First-principles data

Q: What does r²SCAN give for Er2CuGa3 (P3m1)?
A: The ΔE_f is -0.7 eV per atom.

Q: What does r²SCAN give for olivine-type TbNaGeO4?
A: The ΔE_f is -2.7 eV per atom.

Q: What does r2SCAN+rVV10 give for ZrNi3Ge2 (C2/m) (no spin)?
A: The ΔE_f is -0.6 eV per atom.

Task: estimate the r2SCAN+U+rVV10 result for Magnéli phase V7O13.
Answer: ΔE_f -2.5 eV per atom
Experimentally, it has a formation enthalpy of -4811.5 kJ/mol, or -2.4934 eV/atom (298 K).

Q: What does HSE06+D3 give for SnHgRb2Te4 (I-42m, #121)?
A: The ΔE_f is -0.7 eV per atom.

Task: estimate the r²SCAN result for SnTi3Sc4O14 (R-3m, #166).
Answer: ΔE_f -3.3 eV per atom

Q: What does r²SCAN give for TaSi (Fm-3m, #225)?
A: The ΔE_f is 0.0 eV per atom.

Task: estimate the r2SCAN+rVV10 result for Mg(BF4)F (C2/c).
Answer: ΔE_f -3.4 eV per atom

Q: What does r²SCAN give for BiBa2F2 (I4/mmm, #139)?
A: The ΔE_f is -2.9 eV per atom.

Q: What does HSEsol give for Mg7Cd8BeTe8Se8 (P1)?
A: The ΔE_f is -0.9 eV per atom.

Task: estimate the r2SCAN+U result for MgTiMoP3O12 (R3c, #161).
Answer: ΔE_f -2.7 eV per atom

Q: What does r2SCAN+U give for NiZnGeO4 (P4122, #91)?
A: The ΔE_f is -1.7 eV per atom.

Q: What does r²SCAN give for Mn6GaGe (P-6m2)?
A: The ΔE_f is -0.1 eV per atom.

Task: estimate the r²SCAN result for CuCeAsH (P-3m1, #164).
Answer: ΔE_f -0.9 eV per atom

Task: estimate the r²SCAN result for VZn12Cd3Se16 (R3m, #160).
Answer: ΔE_f -0.8 eV per atom

Task: estimate the r²SCAN result for Bi2NiHf6 (P-62m, #189).
Answer: ΔE_f -0.3 eV per atom

Task: estimate the r2SCAN+rVV10 result for Zn2P2S6 (C2/m, #12).
Answer: ΔE_f -0.5 eV per atom

Task: estimate the r2SCANh result for Bi3HoSi6O18 (P3, #143) (ISPIN = 1).
Answer: ΔE_f -2.7 eV per atom

Task: estimate the r²SCAN result for CuO (P42/mmc, #131).
Answer: ΔE_f -0.8 eV per atom
When CuO (C2/c) is measured, the formation enthalpy is -156 kJ/mol (298 K, NIST-JANAF thermochemical tables).

Task: estimate the r2SCAN+rVV10 result for Lu3SbO7 (Cmcm, #63).
Answer: ΔE_f -3.3 eV per atom

Task: estimate the r2SCANh result for Ag16Ca7BSe16 (Cm, #8).
Answer: ΔE_f -0.9 eV per atom

Q: What does r2SCAN+rVV10 give for WSb7Te16F48 (P1, #1)?
A: The ΔE_f is -2.0 eV per atom.

Q: What does r2SCAN+rVV10 give for CdAg2SiTe3Se (Cm, #8)?
A: The ΔE_f is -0.2 eV per atom.

Q: What does r²SCAN give for In2CaP2 (P63/mmc, #194)?
A: The ΔE_f is -0.8 eV per atom.

Q: What does GGA-PBEsol give for Ta63NbN64 (Fm-3m)?
A: The ΔE_f is -1.0 eV per atom.

Q: What does r²SCAN give for Ru3ZrSr4O12 (C2/m, #12)?
A: The ΔE_f is -2.4 eV per atom.

Q: What does r²SCAN give for Pt2Ni14Si16C (P1, #1) (ISPIN = 1)?
A: The ΔE_f is -0.4 eV per atom.

Q: What does r²SCAN give for Al2SiTe (C2/m)?
A: The ΔE_f is -0.2 eV per atom.

Task: estimate the r²SCAN result for Pd4SnSb (Pnma).
Answer: ΔE_f -0.5 eV per atom

Task: estimate the r2SCANh result for Mo9O26 (P2/c).
Answer: ΔE_f -2.0 eV per atom
As measured, Mo9O26 (phase not stated) has a formation enthalpy of -6531 kJ/mol, or -1.934 eV/atom.

Task: estimate the HSE06+D3 result for kesterite-type ZnCu2GeSe4.
Answer: ΔE_f -0.5 eV per atom

Task: estimate the r2SCANh result for SnZnCuAgTe4 (I-4, #82).
Answer: ΔE_f -0.3 eV per atom